DFT results

Calculations on ordered In0.75Al0.25N in No. 6 (+3% biaxial strain in the (001) plane) with LAK yield a directional harmonic mean hole mass ⟨1/m_h*⟩⁻¹ of 0.351 m0. With MACE-MPA-0 (machine-learned potential), we obtain for Mg2SiGeN4 in No. 7 (+0.75% biaxial strain in the (010) plane) an atomic volume of 11.6 Å³/atom. With PW91, we obtain for ordered Sn0.125Ge0.125Si0.75 in No. 111 (+1.5% uniaxial strain along [110]) a total energy per atom referenced to zero strain of 2.044 meV per atom and an axial stress under uniaxial loading (tensile positive) of 1.937 GPa. Calculations on PtCoAl4 in No. 97 with RPBE yield an elastic stiffness coefficient c33 of 197.5 GPa, an elastic stiffness coefficient c44 of 44.22 GPa and a ν (Hill average) of 0.359. With HSE06@PBE, we obtain for ordered Al0.75Ga0.25Sb in No. 215 (-2% biaxial strain in the (001) plane) a calculated energy gap of 0.99 eV. Calculations on a two-dimensional structure of Sn3PbO4 (+0.8% uniaxial strain in its plane, at right angles to a shortest lattice vector) with DFT-PBE (remark: doubtful) yield a conduction band minimum below the vacuum level of 2.53 eV. With PET-OMAD-S (machine-learned potential), we obtain for ordered Cd0.5Zn0.5S in No. 156 (-3% biaxial strain in the (11-20) plane, other dimensions held) (remark: without LO-TO splitting) a highest Γ-point phonon frequency of 355 1/cm. Calculations on LaRu3Si2 in No. 191 with DFT-PBEsol yield a D(E) averaged from about 0.2 eV below to about 0.2 eV above E_F of 0.918 states/eV per atom. Calculations on cubic cobalt monogermanide with DFT (LDA) yield a frequency of the lowest Γ-point optical mode (negative values denote imaginary frequencies) of 145.5 1/cm. Calculations on TaNbC2 in P-6m2 with DFT-PBEsol yield a ΔH_f of -0.44 eV atom⁻¹. With revPBE, we obtain for NaSnN in No. 186 (-3% uniaxial strain along [0001], other dimensions held) a total energy per atom referenced to zero strain of 4.818 meV per atom and an axial stress under uniaxial loading (tensile positive) of -2.629 GPa. With MACE-MPA-0 (machine-learned potential), we obtain for CaPt2Al9 in No. 191 (+1% biaxial strain in the (0001) plane) a total energy per atom referenced to zero strain of 1.529 meV per atom and a half-trace of the in-plane stress tensor (compression negative) of 1.238 GPa. Calculations on CdAsTe3 in No. 12 (-3% biaxial strain in the (001) plane) with PBE+D3(BJ) yield a length of lattice vector a of 6.801 Å, a unit-cell edge length b of 11.82 Å, a lattice parameter c of 7.646 Å, a mass per unit volume of 6.444 g/cm³, an avg. NN distance r_NN of 2.645 Å and a shortest bond length from As to its first coordination sphere of 2.553 Å. Calculations on AgSn2 in No. 225 (on the lattice of IrSn2) with DFT-PBE (remark: doubtful) yield a D(E) averaged from about 0.2 eV below to about 0.2 eV above E_F of 0.461 states/eV per atom and an average v_F of 11.12 10⁵ m/s. With AM05, we obtain for HfNbCr2Al2C2 in P3m1 a D(E) averaged from about 0.2 eV below to about 0.2 eV above E_F of 0.495 states/eV per atom. With LAK, we obtain for CsI in Fm-3m (-1.5% biaxial strain in the (001) plane) a frequency of the lowest Γ-point optical mode (negative values denote imaginary frequencies) of 66.70 1/cm. With DFT-PBEsol, we obtain for HfWTi2O8 in No. 25 a K_0 of 111 GPa. With BLYP, we obtain for a two-dimensional structure of VMoTe4 (remark: doubtful) an electron work function of 4.53 eV. With PET-OMat-S (machine-learned potential), we obtain for Ru4IrNi3 in Fmm2 a K_0 of 257 GPa. Calculations on WC-type tantalum nitride with r²SCAN+rVV10 yield a D(E) averaged from about 0.2 eV below to about 0.2 eV above E_F of 0.029 states/eV per atom. With MACE-MPA-0 (machine-learned potential), we obtain for ordered GeS1.5Te0.5 in No. 46 a ΔH_f of -0.09 eV atom⁻¹. Calculations on Bi2InGaO6 in No. 187 (on the lattice of Y2InGaO6) with HSE06@PBE yield a calculated minimum direct band gap of 3.221 eV. Calculations on NiRu3Si8 in No. 221 with MACE-MPA-0 (machine-learned potential) yield a frequency of the lowest Γ-point optical mode (negative values denote imaginary frequencies) of 55.33 1/cm. With MACE-MPA-0 (machine-learned potential), we obtain for jadeite (NaAlSi2O6) in No. 15 an atomic volume of 10.5 Å³/atom. Experimentally, it has a volume of 10.02 Å³/atom (64 K, diffraction). With DFT-r2SCAN, we obtain for alpha-lithium gallate (-1.2% uniaxial strain along [11-20]) an atomic volume of 8.8 Å³/atom. When unstrained LiGaO2 (Pna21) is measured, the volume is 10.75 Å³/atom (diffraction). With PET-OMAD-S (machine-learned potential), we obtain for W6ZnSiS6 in P-6 a frequency of the lowest Γ-point optical mode (negative values denote imaginary frequencies) of 55.97 1/cm. Calculations on Mg2ZnO3 in P-6m2 (+1.2% uniaxial strain along [1-100]) with DFT-PBEsol yield a total energy per atom referenced to zero strain of 0.475 meV per atom and an axial stress under uniaxial loading (tensile positive) of 1.100 GPa. With DFT-PBE, we obtain for Fe9Co7 in No. 221 (-2.4% uniaxial strain along [110]) a mass per unit volume of 8.340 g/cm³, an avg. NN distance r_NN of 2.434 Å, a shortest bond length from Fe to its first coordination sphere of 2.434 Å, a d_max from Fe to its first coordination shell of 2.477 Å and an average Poisson strain of 0.722 %. With PET-OMAD-S (machine-learned potential), we obtain for ordered Na0.75Li0.25Cl in No. 215 a Hill-averaged shear modulus G_H of 3.16 GPa, an isotropic Young's modulus in the Voigt–Reuss–Hill (VRH) scheme of 8.99 GPa, an elastic stiffness coefficient c11 of 21.12 GPa, an elastic stiffness coefficient c12 of 17.73 GPa and an elastic stiffness coefficient c44 of 4.80 GPa. Calculations on ordered Na0.75Li0.25S in No. 156 (-2% biaxial strain in the (0001) plane) with DFT-PBEsol yield a strain component in the direction normal to (0001) of 0.838 %. With DFT-PBEsol, we obtain for GeSi3O8 in P-4 an atomic volume of 15.2 Å³/atom. With DFT-PBEsol, we obtain for AuAgGa4 in Pmn21 a length of lattice vector a of 3.565 Å, a unit-cell edge length b of 7.005 Å, a lattice parameter c of 8.448 Å, a mass per unit volume of 9.190 g/cm³, an avg. NN distance r_NN of 2.644 Å and a shortest bond length from Au to its first coordination sphere of 2.578 Å.